{"compound": "zinc-blende GaAs", "system": "based on the r2SCAN crystal structure", "method": "DD-RSH-CAM with spin-orbit coupling", "calculated band gap [eV]": 1.4, "lab value": "band gap 1.42 eV (zincblende, 300 K, spectroscopic ellipsometry)"}
{"compound": "Cs2CdGe3S8", "space_group": "P212121", "system": "on the r2SCAN+rVV10 structure", "method": "G0W0 from HSE06", "calculated band gap [eV]": 4.3, "lab value": "band gap 3.38 eV (orthorhombic)"}
{"compound": "SbSeI", "space_group": "Pnma", "system": "on the r2SCAN+rVV10 structure", "method": "G0W0 from r2SCAN, plus r2SCAN's shift by spin-orbit coupling", "calculated band gap [eV]": 2.0, "lab value": "optical gap 1.63 eV (optical absorption)"}
{"compound": "InF3", "space_group": "#167", "system": "based on the r2SCAN crystal structure", "method": "DD-RSH-CAM with spin-orbit coupling", "calculated band gap [eV]": 10.4, "lab value": "band gap 8.2 eV"}
{"compound": "Ba2SmInSe5", "space_group": "#36", "system": "based on the r²SCAN-rVV10 crystal structure", "method": "G0W0 from HSE06", "remark": "4f levels left out", "calculated band gap [eV]": 2.6}
{"compound": "CaB6", "space_group": "Pm-3m", "method": "BEEF-vdW", "calculated band gap [eV]": 0.0, "lab value": "band gap 1.15 eV (cubic hexaboride, single crystal, ARPES combined with RIXS and x-ray absorption)"}
{"compound": "ZrSnS3", "space_group": "#62", "method": "PBE0", "calculated band gap [eV]": 2.4, "lab value": "band gap 1.16 eV (powder, optical measurement)"}
{"compound": "CsInTe2", "space_group": "#15", "system": "based on the r²SCAN-rVV10 crystal structure", "method": "HSE06", "calculated band gap [eV]": 2.3, "lab value": "CsInTe2 (I4/mcm): band gap 2.16 eV"}
{"compound": "Ba2ZnV2O8", "space_group": "#14", "method": "r2SCAN+D4", "calculated band gap [eV]": 3.9}
{"compound": "Ba2GaSe4", "space_group": "P21/c", "system": "on the r2SCAN+rVV10 structure", "method": "LC-ωPBE", "calculated band gap [eV]": 6.7, "lab value": "band gap 1.63 eV (UV/vis/NIR diffuse reflectance)"}
{"compound": "yttrium aluminum garnet (Y3Al5O12)", "method": "HSEsol", "calculated band gap [eV]": 6.2, "lab value": "optical gap 6.4 eV (garnet, single crystal)"}
{"compound": "stibnite Sb2S3", "space_group": "#62", "method": "r2SCAN+rVV10", "calculated band gap [eV]": 1.5, "lab value": "band gap 1.7 eV (antimonite)"}
{"compound": "CdCl2", "space_group": "R-3m", "method": "PBE+D3", "calculated band gap [eV]": 3.5, "lab value": "band gap 6.4 eV (single crystal, near-normal-incidence reflectance)"}
{"compound": "CeWO4Cl", "space_group": "#7", "system": "geometry optimized at the r²SCAN+U level", "method": "HSE06", "calculated band gap [eV]": 2.9}
{"compound": "1T-TiTe2", "method": "PBE0", "calculated band gap [eV]": 0.0, "lab value": "band gap 0 eV (metallic, no gap)"}
{"compound": "Zn2MoO4(SeO3)", "space_group": "#4", "system": "based on the r2SCAN crystal structure", "method": "G0W0 from r2SCAN", "calculated band gap [eV]": 6.2}
{"compound": "RbPSe6", "space_group": "Pca21", "system": "on the r2SCAN+rVV10 structure", "method": "HSE06 with spin-orbit coupling", "calculated band gap [eV]": 2.6}
{"compound": "chalcopyrite AgFeSe2", "method": "r2SCANh", "calculated band gap [eV]": 1.5, "lab value": "band gap 0.23 eV (chalcopyrite)"}
{"compound": "chalcopyrite CuGaS2", "space_group": "#122", "method": "revPBE+D3", "calculated band gap [eV]": 1.0, "lab value": "band gap 2.35 eV (powder, 295 K, diffuse reflectance)"}
{"compound": "rutile SnO2", "space_group": "#136", "system": "based on the r2SCAN crystal structure", "method": "G0W0 from r2SCAN", "calculated band gap [eV]": 3.3, "lab value": "band gap 3.7 eV (rutile, 0 K)"}
{"compound": "La4FeSb2S10", "space_group": "Pbcm", "method": "HSE06, corrected for spin-orbit coupling", "calculated band gap [eV]": 2.1, "lab value": "La4FeSb2S10 (phase not stated): optical gap 1.0 eV"}
{"compound": "rutile TiO2", "system": "based on the r2SCAN crystal structure", "method": "CAM-B3LYP", "calculated band gap [eV]": 6.5, "lab value": "band gap 3.01 eV (rutile)"}
{"compound": "distorted-rutile NbO2", "space_group": "#88", "method": "PBE0", "calculated band gap [eV]": 2.2, "lab value": "band gap 0.88 eV"}
{"compound": "CsB3O5", "space_group": "#19", "system": "based on the r2SCAN crystal structure", "method": "CAM-B3LYP", "calculated band gap [eV]": 10.3, "lab value": "optical gap 7.42 eV (absorption edge)"}